compound & symmetry & system & measured & method & remark & result \\
\hline
At1 Ba2 O6 Rb1 & R3̄ & - & - & PET-MAD-S 1.6 (machine-learned potential) & - & lowest optical phonon at the zone centre (negative if imaginary) 62.14 cm⁻¹ \\
Ba2 Bi1 Ca1 Na3 P2 & Amm2 & - & - & r²SCAN+D4 & without LO-TO splitting & highest zone-center phonon 222 cm⁻¹ \\
Be1 S4 Zn3 & P4̄3m & - & - & hybrid DFT (HSE06) & - & theoretical band gap 4.04 eV \\
O8 Pt3 Sn1 & C2/m & - & - & DFT (PBEsol) & - & formation energy -0.88 eV per atom \\
Si & Ia-3 & at 4 GPa & Si (Si-III (bc8), Ia-3): bulk modulus 117 GPa (pressure derivative fixed at 5, compression) & DFT (PBEsol) & - & bulk modulus 108 GPa \\
Al3 O7 Ta1 & C222₁ & - & - & HSEsol & - & theoretical smallest direct gap 4.646 eV \\
Ca2 Pt3 Rh1 & R3̄m & - & - & DFT (r2SCAN) & - & resistivity from phonons at 300 K (in the basal plane) 15.53 μΩ cm; resistivity from phonons at 300 K (along c) 14.84 μΩ cm; electron-phonon coupling constant λ 0.212; electrons' mean free path at 300 K 12.67 nm \\
Ag1 Se2 Tl1 & R3̄m & (112̄0)-plane biaxial strain: -1.2% & unstrained Ag1 Se2 Tl1 (P-31m): volume 28.01 Å³/atom (diffraction) & PET-MAD-S 1.6 (machine-learned potential) & - & volume 23.1 Å³ per atom \\
AlNbO4 & Cmmm & - & - & MVS & - & hole mass (harmonic mean over directions) 1.623 m_e \\
Ca4ZnSe5 & I-4m2 & - & - & DFT (r2SCAN) & - & electron effective mass 0.31 electron masses \\
C3 Mo2 Nb3 Ta1 & P3m1 & - & - & PET-MAD-S 1.6 (machine-learned potential) & - & elastic constant C44 54.04 GPa; Poisson's ratio (Hill average) 0.341; longitudinal speed of sound in a polycrystal 6.040 km/s; transverse speed of sound in a polycrystal 2.967 km/s; elastic Debye temperature 416.4 K \\
Ga1 In2 N4 Sc1 & Cm & (100)-plane biaxial strain: -1% & - & DFT (PBEsol) & - & volume 11.3 Å³ per atom \\